Al₂FePd (P4/mmm, tetragonal) by DFT-r2SCAN => ΔHf -0.57 eV per atom
Ir₃Pt₃Rh₂ (C222, orthorhombic) by r²SCAN+SOC => density of states N(E) averaged over approximately EF ± 0.2 eV 1.197 states/eV per atom
S₂Sc₃Te (P3̄m1, trigonal) by HSE06+D3(BJ) (remark: doubtful: it includes the strain energy of another functional's geometry) => ΔHf -1.68 eV per atom
CuInS₂ (R3̄m, rhombohedral) by MACE-MPA-0+D3(BJ) (machine-learned potential) => G_Hill 12.22 GPa, VRH Young's modulus 34.50 GPa, second-order elastic constant C11 78.62 GPa, second-order elastic constant C12 40.19 GPa, second-order elastic constant C13 45.78 GPa, second-order elastic constant C33 223.3 GPa
BMn (Cmcm, orthorhombic), +1% (001) biaxial strain by PET-OMat-S (machine-learned potential) => mean atomic volume 8.4 Å³ per atom [experimental value: unstrained BMn (Pnma): volume = 8.58 Å³/atom (diffraction)]
MgNi₄Ti (F4̄3m, cubic) by DFT-PBEsol (remark: without LO-TO splitting) => maximum zone-center phonon frequency (no LO-TO splitting) 400 cm-1
B₂Ge₂H₁₂N₂ (P2₁/c, monoclinic) by r²SCAN+rVV10 => effective mass of electrons 0.71 m_0
TaNbCN (C2) by BLYP => density of states N(E) averaged over approximately EF ± 0.4 eV 0.313 states/eV per atom
Al₄Ni₃Ru₂Ti (P4mm, tetragonal) by DFT (LDA) (remark: doubtful: it includes the strain energy of another functional's geometry) => ΔHf -0.67 eV per atom
ordered GaP₀.₇₅As₀.₂₅ (R3m, rhombohedral) by DFT-PBEsol (remark: doubtful) => effective mass of electrons 0.16 m_0
FeZn5 (Cmmm) by PET-OMat-S (machine-learned potential) => mean atomic volume 13.9 Å³ per atom
Al₂BaO₄ (P6₃22, hexagonal), -1.2% (0001) biaxial strain by DFT-HSE06 => effective mass of electrons 0.45 m_0
orthorhombic GeTe, at 4 GPa by rev-vdW-DF2 => mean atomic volume 25.1 Å³ per atom [experimental value: GeTe (Fm-3m) at ambient pressure: volume = 26.81 Å³/atom (diffraction)]
MnFeAu4Zn2 (P4/mmm) by PET-OMat-S (machine-learned potential) (remark: without LO-TO splitting) => maximum zone-center phonon frequency (no LO-TO splitting) 190 cm-1
BiNaO₆Ti₂ (C2/m, monoclinic) by DFT-HSE06 => theoretical density 4.597 g cm⁻³, average distance from each atom to its closest neighbor 1.930 Å, lattice constant a 10.80 Å, lattice constant b 5.404 Å, lattice constant c 5.642 Å, conventional unit cell angle β 111.7 ° [experimental value: Na0.5Bi0.5TiO3 (alloy, rhombohedral perovskite, R3c): density = 6.01 g/cm³ (ceramic, X-ray density, powder XRD Rietveld)]
As₄S₃Se₂ (C2/c, monoclinic), ε_[100] = -1.2%, uniaxial by revPBE0 => calculated band gap Eg 2.04 eV